Simulation summary

compound	space group	system	method	remark	result	observed
tetragonal Al5 Au1 Te8	P-42m, #111	-	r2SCAN+rVV10 and r2SCAN	-	average longitudinal optical (LO) phonon energy 28 meV	-
LiNd2OsO6	P21/c	-	r²SCAN	-	Li RMS displacement per axis at 0 K 0.089 angstrom; Nd RMS displacement per axis at 0 K 0.033 angstrom; Os RMS displacement per axis at 0 K 0.026 angstrom; O RMS displacement per axis at 0 K 0.055 angstrom	-
orthorhombic ZnGeN2	-	-	r²SCAN	without LO-TO splitting	highest Γ-point phonon frequency 785 cm-1	highest zone-centre phonon = 785.9 cm⁻¹ (single crystal, polarized micro-Raman)
monoclinic La2 O6 S1	C2/c, #15	-	r²SCAN	-	Frohlich constant for electrons 4.50; electron polaron binding energy 266 meV; e⁻ polaron eff. mass 5.3 mₑ; hole Fröhlich coupling constant 7.45; average longitudinal optical (LO) phonon energy 55 meV	-
rhombohedral Ir1 O6 Sr3	R-3, #148	300 K	r²SCAN	-	heat-carrier mean free path (median) 68 nm; median group velocity of heat-carrying phonons 2.5 km s⁻¹; median τ of heat-carrying phonons 26 ps	-
rhombohedral Cl2 Cs1 I1	R-3m, #166	negative charge carriers (e⁻)	HSE06 + spin-orbit coupling	-	S (900 K, doping 1e+18 cm⁻³) -792 μV/K; S (900 K, doping 1e+19 cm⁻³) -593 μV/K; S (900 K, doping 1e+20 cm⁻³) -395 μV/K; S (900 K, doping 1e+21 cm⁻³) -201 μV/K	-
monoclinic As1 Ga3 Se3	Cm, #8	-	r2SCAN + spin-orbit coupling	The undoped crystal's own electrons and holes change the coefficient by 10 μV/K or more up to 10¹⁸ per cm³ at 900 K, and the second set's often at heavier doping and lower temperature too. Those values hang on the gap, and on giving electrons and holes the same relaxation time. r2SCAN usually makes a gap too narrow. HSE06 gives these bands a gap of 1.31 eV	intrinsic electrical conductivity in the most conductive direction divided by the relaxation time at 600 K 0.0036 ×10¹⁸ per Ω m s; intrinsic electrical conductivity in the most conductive direction divided by the relaxation time at 900 K 0.086 ×10¹⁸ per Ω m s; relaxation-time-normalized conductivity at 600 K (undoped, second-highest principal value) 0.0025 ×10¹⁸ per Ω m s; relaxation-time-normalized conductivity at 900 K (undoped, second-highest principal value) 0.058 ×10¹⁸ per Ω m s; electrical conductivity divided by relaxation time (undoped, third-best conducting axis, 600 K) 0.0013 ×10¹⁸ per Ω m s; electrical conductivity divided by relaxation time (undoped, third-best conducting axis, 900 K) 0.028 ×10¹⁸ per Ω m s	-
ABW-type RbAlSiO4	-	-	r²SCAN	-	square root of the a-axis mean-square displacement of Si at 298 K 0.084 angstrom; rms vibrational amplitude of Si in the b direction at 298 K 0.079 angstrom; root-mean-square displacement of silicon along the c axis at 298 K 0.075 angstrom; square root of the a-axis mean-square displacement of O at 298 K 0.120 angstrom; rms vibrational amplitude of O in the b direction at 298 K 0.124 angstrom; root-mean-square displacement of oxygen along the c axis at 298 K 0.103 angstrom	-